{"formula": "tetragonal O2PtRb3", "sg": "P42/mnm, no. 136", "xc": "SevenNet-0+D3(BJ) (machine-learned potential)", "elastic constant C44 [GPa]": 5.65, "Poisson's ratio (Hill average)": 0.350, "longitudinal speed of sound in a polycrystal [km/s]": 2.687, "transverse speed of sound in a polycrystal [km/s]": 1.292, "elastic Debye temperature [K]": 148.2}
{"formula": "GaAl3N4", "sg": "P-43m", "case": "O substituting for N, 1 in 16", "xc": "DFT-PBE", "remark": "doubtful: it includes the strain energy of another functional's geometry", "substitution energy [eV]": -0.47}
{"formula": "PPd3", "case": "(010) thin film, ~7 Å thick", "xc": "DFT-PBE", "density of states within about 0.2 eV of the Fermi level [states/eV per atom]": 0.369}
{"formula": "β-PtI2", "sg": "P21/c", "case": "(010) surface, 12.8 Å film", "xc": "optB88-vdW", "surface energy [J/m2]": 0.52}
{"formula": "MoNiSi4", "sg": "C2/m", "xc": "DFT-PBEsol", "volume [Å³/atom]": 14.2}
{"formula": "In6N5P", "sg": "P3m1", "xc": "GFN1-xTB (tight binding)", "elastic constant C44 [GPa]": 18.59}
{"formula": "SnGe", "sg": "P63/mmc", "case": "(10-10) surface, 10.7 Å film", "xc": "DFT-PBE", "remark": "doubtful", "density of states within about 0.2 eV of the Fermi level [states/eV per atom]": 0.567}
{"formula": "MoNi3", "sg": "Pmmn", "case": "(100) surface, 4.2 Å film", "xc": "PET-OMAD-S (machine-learned potential)", "surface energy [J/m2]": 2.36}
{"formula": "rhombohedral BiFe2O6Sc", "sg": "R3, no. 146", "xc": "DFT-PBE", "remark": "not the ground state", "largest spin moment on one atom [μB]": 3.689}
{"formula": "Mg2SnSiN4", "sg": "I-4", "case": "neutral Mg-on-Si antisite, 32-atom cell, from the pure elements", "xc": "DFT-r2SCAN", "remark": "doubtful: it includes the strain energy of another functional's geometry", "defect formation energy [eV]": 6.20}
{"formula": "hexagonal HfN2Ti", "sg": "P-6m2, no. 187", "case": "neutral hafnium vacancy defect, relative to the pure elements, supercell of 36 atoms", "xc": "DFT (LDA)", "remark": "doubtful: it includes the strain energy of another functional's geometry", "defect formation energy [eV]": 4.65}
{"formula": "HfZr2TiO8", "sg": "I-4", "case": "neutral Zr interstitial, 24-atom cell", "xc": "DFT-PBEsol", "calculated widest gap near the Fermi level [eV]": 2.143, "calculated gap between filled and empty levels [eV]": 0.310}
{"formula": "monoclinic AlS2Se2V", "sg": "Pm, no. 6", "case": "two-dimensional crystal, N = 2 layers", "xc": "PBE+D3(BJ)", "mean distance to the nearest neighbour [Å]": 2.380, "height between the outermost atoms [Å]": 8.753, "mean spacing of the layers [Å]": 5.831}
{"formula": "trigonal AlN3Sc2", "sg": "P-3m1, no. 164", "case": "neutral aluminum-on-scandium antisite, relative to the pure elements, supercell of 24 atoms", "xc": "DFT-PBE", "defect formation energy [eV]": 1.95}
{"formula": "TaWMoN3", "sg": "P3m1", "case": "Zr substituting for W, 1 in 4", "xc": "DFT-PBE", "density of states within about 0.4 eV of the Fermi level [states/eV per atom]": 0.381}
{"formula": "TiTaCoAl3", "sg": "Amm2", "xc": "DFT-r2SCAN", "energy of formation [eV/atom]": -0.35}
{"formula": "α-GeSe", "case": "two-dimensional crystal, N = 2 layers", "xc": "vdW-DF-cx", "ionization energy [eV]": 4.62, "experimental value": "GeSe (orthorhombic (GeS-type, Pnma)): ionisation energy = 5.47 eV (photoemission)"}
{"formula": "HfPt3S3Te4Se", "case": "sheet", "xc": "DFT-PBEsol", "work function [eV]": 4.56}
{"formula": "Y3CdAlS7", "sg": "P63", "xc": "DFT (LDA)", "volume [Å³/atom]": 19.8}
{"formula": "trigonal In2PSb", "sg": "P3m1, no. 156", "xc": "DFT-PBEsol", "bulk modulus [GPa]": 53}
{"formula": "Nb2C", "sg": "P-3m1", "case": "(10-10) surface, 21.7 Å film", "xc": "DFT-PBE", "surface energy [J/m2]": 3.04}
{"formula": "O3PbSe", "case": "two-dimensional crystal", "xc": "DFT-PBEsol", "ionization energy [eV]": 5.97}
{"formula": "orthorhombic O4TaW", "sg": "Cmmm, no. 65", "case": "substitutional bromine impurity at the oxygen site (next to 2 Ta and 1 W), doped with 25% bromine", "xc": "SCAN", "density of states within about 0.4 eV of the Fermi level [states/eV per atom]": 0.383}
{"formula": "trigonal C2NbTa", "sg": "P3m1, no. 156", "case": "substitutional tin impurity at the tantalum site, 1 out of 9", "xc": "MACE-MPA-0 (machine-learned potential)", "substitution energy [eV]": 3.54}